Calculated properties

[MACE-MPA-0 (machine-learned potential)] hexagonal diamond Sn (P63/mmc, no. 194): Voigt–Reuss–Hill shear modulus = 15.97 GPa, isotropic Young's modulus in the Voigt–Reuss–Hill (VRH) scheme = 42.13 GPa, single-crystal elastic constant C11 = 54.26 GPa, single-crystal elastic constant C12 = 30.83 GPa, single-crystal elastic constant C13 = 24.35 GPa, single-crystal elastic constant C33 = 86.84 GPa; vs measured: Sn (I41/amd): shear modulus = 17.2 GPa, Young's modulus = 55 GPa (298 K)
[MACE-MPA-0 (machine-learned potential)] lanthanum copper titanium oxide La2CuTiO6 (Fm-3m, no. 225): Voigt–Reuss–Hill shear modulus = 50.53 GPa, isotropic Young's modulus in the Voigt–Reuss–Hill (VRH) scheme = 138.8 GPa, single-crystal elastic constant C11 = 221.2 GPa, single-crystal elastic constant C12 = 164.0 GPa, single-crystal elastic constant C44 = 74.01 GPa, Poisson's ratio (Voigt–Reuss–Hill average) = 0.374
[PET-OMat-S (machine-learned potential)] Fe-Ru-Ni compound Fe2RuNi2 (I4mm, no. 107): Voigt–Reuss–Hill shear modulus = 82.19 GPa, isotropic Young's modulus in the Voigt–Reuss–Hill (VRH) scheme = 213.6 GPa, single-crystal elastic constant C11 = 321.9 GPa, single-crystal elastic constant C12 = 77.62 GPa, single-crystal elastic constant C13 = 143.9 GPa, single-crystal elastic constant C33 = 224.5 GPa
[PET-OMat-S (machine-learned potential)] CoMnTe2 (P-3m1): Voigt–Reuss–Hill shear modulus = 29.49 GPa, isotropic Young's modulus in the Voigt–Reuss–Hill (VRH) scheme = 74.16 GPa, single-crystal elastic constant C11 = 88.77 GPa, single-crystal elastic constant C12 = 20.14 GPa, single-crystal elastic constant C13 = 40.97 GPa, single-crystal elastic constant C33 = 78.05 GPa
[PET-OMat-S (machine-learned potential)] tungsten vanadium oxide WVO4 (I-4m2, no. 119): Voigt–Reuss–Hill shear modulus = 52.64 GPa, isotropic Young's modulus in the Voigt–Reuss–Hill (VRH) scheme = 142.8 GPa, single-crystal elastic constant C11 = 321.4 GPa, single-crystal elastic constant C12 = 160.2 GPa, single-crystal elastic constant C13 = 98.83 GPa, single-crystal elastic constant C33 = 200.2 GPa
[MACE-MPA-0+D3(BJ) (machine-learned potential)] yttrium aluminum oxide YAlO3 (R-3c, no. 167) (remark: doubtful: the cell is unstable against strain in DFT): Voigt–Reuss–Hill shear modulus = 117.2 GPa, isotropic Young's modulus in the Voigt–Reuss–Hill (VRH) scheme = 294.6 GPa, single-crystal elastic constant C11 = 365.4 GPa, single-crystal elastic constant C12 = 165.6 GPa, single-crystal elastic constant C13 = 94.48 GPa, single-crystal elastic constant C33 = 377.0 GPa
[PET-OMat-S (machine-learned potential)] cesium ruthenium chloride Cs2RuCl6 (Fm-3m, no. 225): Voigt–Reuss–Hill shear modulus = 5.78 GPa, isotropic Young's modulus in the Voigt–Reuss–Hill (VRH) scheme = 14.53 GPa, single-crystal elastic constant C11 = 15.88 GPa, single-crystal elastic constant C12 = 7.04 GPa, single-crystal elastic constant C44 = 6.91 GPa, Poisson's ratio (Voigt–Reuss–Hill average) = 0.257
[SevenNet-l3i5 (machine-learned potential)] AlCsO4Si (P63, no. 173): Voigt–Reuss–Hill shear modulus = 43.95 GPa, isotropic Young's modulus in the Voigt–Reuss–Hill (VRH) scheme = 108.2 GPa, single-crystal elastic constant C11 = 110.5 GPa, single-crystal elastic constant C12 = 33.12 GPa, single-crystal elastic constant C13 = 37.72 GPa, single-crystal elastic constant C33 = 182.2 GPa
[PET-MAD-S 1.6 (machine-learned potential)] Al3B5Si (Amm2, no. 38): Voigt–Reuss–Hill shear modulus = 80.42 GPa, isotropic Young's modulus in the Voigt–Reuss–Hill (VRH) scheme = 206.9 GPa
[PET-OMat-S (machine-learned potential)] C2SiW (R3m, no. 160): Voigt–Reuss–Hill shear modulus = 78.91 GPa, isotropic Young's modulus in the Voigt–Reuss–Hill (VRH) scheme = 211.0 GPa, single-crystal elastic constant C11 = 336.8 GPa, single-crystal elastic constant C12 = 166.7 GPa, single-crystal elastic constant C13 = 121.0 GPa, single-crystal elastic constant C33 = 460.8 GPa
[MACE-MPA-0 (machine-learned potential)] CIn2O (Imma, no. 74): Voigt–Reuss–Hill shear modulus = 46.10 GPa, isotropic Young's modulus in the Voigt–Reuss–Hill (VRH) scheme = 123.6 GPa, highest Γ-point phonon frequency of the simulation cell = 493.4 cm-1, energy per atom referenced to the R-3m atomic arrangement = -10.68 meV per atom
[MACE-MPA-0 (machine-learned potential)] yttrium chromium cobalt oxide Y2CrCoO6 (P-6m2, no. 187): Voigt–Reuss–Hill shear modulus = 52.26 GPa, isotropic Young's modulus in the Voigt–Reuss–Hill (VRH) scheme = 140.7 GPa, single-crystal elastic constant C11 = 201.8 GPa, single-crystal elastic constant C12 = 116.1 GPa, single-crystal elastic constant C13 = 131.5 GPa, single-crystal elastic constant C33 = 212.8 GPa
[DFT-PBE] Al2NP (P-4m2, no. 115): Voigt–Reuss–Hill shear modulus = 62.90 GPa, isotropic Young's modulus in the Voigt–Reuss–Hill (VRH) scheme = 160.3 GPa, single-crystal elastic constant C11 = 201.3 GPa, single-crystal elastic constant C12 = 65.53 GPa, single-crystal elastic constant C13 = 93.79 GPa, single-crystal elastic constant C33 = 158.2 GPa
[PET-MAD-S 1.6 (machine-learned potential)] C2MoSiTi2 (P63mc, no. 186): Voigt–Reuss–Hill shear modulus = 111.7 GPa, isotropic Young's modulus in the Voigt–Reuss–Hill (VRH) scheme = 279.4 GPa, single-crystal elastic constant C11 = 307.4 GPa, single-crystal elastic constant C12 = 107.0 GPa, single-crystal elastic constant C13 = 140.8 GPa, single-crystal elastic constant C33 = 290.3 GPa
[SevenNet-l3i5 (machine-learned potential)] magnesium zinc selenide MgZn7Se8 (Pm, no. 6): Voigt–Reuss–Hill shear modulus = 19.37 GPa, isotropic Young's modulus in the Voigt–Reuss–Hill (VRH) scheme = 51.96 GPa
[DFT-PBEsol] indium selenide InSe (Pnnm, no. 58), constrained to the InS lattice: Voigt–Reuss–Hill shear modulus = 21.07 GPa, isotropic Young's modulus in the Voigt–Reuss–Hill (VRH) scheme = 56.85 GPa, highest Γ-point phonon frequency of the simulation cell = 245.7 cm-1, longitudinal wave velocity of the polycrystalline aggregate = 3.610 km s⁻¹
[DFT (LDA)] rubidium tin bromide RbSnBr3 (Pm-3m, no. 221): Voigt–Reuss–Hill shear modulus = 9.45 GPa, isotropic Young's modulus in the Voigt–Reuss–Hill (VRH) scheme = 25.09 GPa, single-crystal elastic constant C11 = 59.30 GPa, single-crystal elastic constant C12 = 6.68 GPa, single-crystal elastic constant C44 = 3.96 GPa
[MACE-MPA-0 (machine-learned potential)] Fe4CoPtNi4 (Pm): Voigt–Reuss–Hill shear modulus = 78.20 GPa, isotropic Young's modulus in the Voigt–Reuss–Hill (VRH) scheme = 205.3 GPa, Poisson's ratio (Voigt–Reuss–Hill average) = 0.313, longitudinal wave velocity of the polycrystalline aggregate = 5.388 km s⁻¹, polycrystalline shear wave velocity = 2.810 km s⁻¹, elastic Debye temperature θ_D = 409.5 K
[PET-OMAD-S (machine-learned potential)] γ-AlTi: Voigt–Reuss–Hill shear modulus = 61.61 GPa, isotropic Young's modulus in the Voigt–Reuss–Hill (VRH) scheme = 155.2 GPa, Poisson's ratio (Voigt–Reuss–Hill average) = 0.259, longitudinal wave velocity of the polycrystalline aggregate = 6.936 km s⁻¹, polycrystalline shear wave velocity = 3.954 km s⁻¹, elastic Debye temperature θ_D = 521.8 K; vs measured: AlTi (L1_0, P4/mmm): Young's modulus = 173 GPa (298 K); AlTi (γ, P4/mmm): shear modulus = 70.1 GPa, Poisson's ratio = 0.238
[rVV10] cubic O3SrTi, under an applied pressure of 4.5 GPa: Voigt–Reuss–Hill shear modulus = 117.8 GPa, isotropic Young's modulus in the Voigt–Reuss–Hill (VRH) scheme = 293.9 GPa, single-crystal elastic constant C11 = 355.9 GPa, single-crystal elastic constant C12 = 112.7 GPa, single-crystal elastic constant C44 = 115.4 GPa; vs measured: O3SrTi (Pm-3m) at ambient pressure: Young's modulus = 285 GPa; O3SrTi (cubic perovskite, Pm-3m) at ambient pressure: C12 = 102.5 GPa (single crystal, 295 K); O3SrTi (cubic, Pm-3m) at ambient pressure: C11 = 315.6 GPa (single crystal, 298 K), C44 = 127 GPa; O3SrTi (perovskite, Pm-3m): shear modulus = 117 GPa (isotropic aggregate value)
[DFT-PBE] ilmenite-type GeO3Zn (R-3, no. 148): Voigt–Reuss–Hill shear modulus = 46.96 GPa, isotropic Young's modulus in the Voigt–Reuss–Hill (VRH) scheme = 128.5 GPa, single-crystal elastic constant C11 = 324.1 GPa, single-crystal elastic constant C12 = 142.2 GPa, single-crystal elastic constant C13 = 82.40 GPa
[PET-OMat-S (machine-learned potential)] AgAl7 (P-6m2): Voigt–Reuss–Hill shear modulus = 10.35 GPa, isotropic Young's modulus in the Voigt–Reuss–Hill (VRH) scheme = 29.71 GPa, single-crystal elastic constant C11 = 105.9 GPa, single-crystal elastic constant C12 = 71.57 GPa, single-crystal elastic constant C13 = 56.80 GPa, single-crystal elastic constant C33 = 109.1 GPa
[DFT (LDA)] cadmium zinc telluride CdZnTe2 (P-4m2, no. 115): Voigt–Reuss–Hill shear modulus = 20.21 GPa, isotropic Young's modulus in the Voigt–Reuss–Hill (VRH) scheme = 53.58 GPa, single-crystal elastic constant C11 = 82.57 GPa, single-crystal elastic constant C12 = 27.43 GPa, single-crystal elastic constant C13 = 43.06 GPa
[PET-OMAD-S (machine-learned potential)] AuPS4 (I-4, no. 82) (remark: doubtful: it relaxed to a cell whose proportions differ from the given one's by over 8%): Voigt–Reuss–Hill shear modulus = 16.81 GPa, isotropic Young's modulus in the Voigt–Reuss–Hill (VRH) scheme = 41.23 GPa, single-crystal elastic constant C11 = 63.45 GPa, single-crystal elastic constant C12 = 0.37 GPa, single-crystal elastic constant C13 = 20.50 GPa, single-crystal elastic constant C33 = 25.70 GPa